formula	symmetry	functional	result	measured
calcium metagermanate	R3̄, rhombohedral	DFT-r2SCAN	volume 12 Å³/atom	CaGeO3 (Pnma): volume = 10.32 Å³/atom (diffraction)
PtRhF₆	C2, monoclinic	r²SCAN shifted to the HSE06 gap	calculated onset above band gap 0.22 eV; onset of direct absorption at 10 per μm 2.58 eV; direct absorption at 589 nm 0.00 per μm; efficiency of an ideal solar cell 0.5 μm thick by direct absorption 12.7 %	-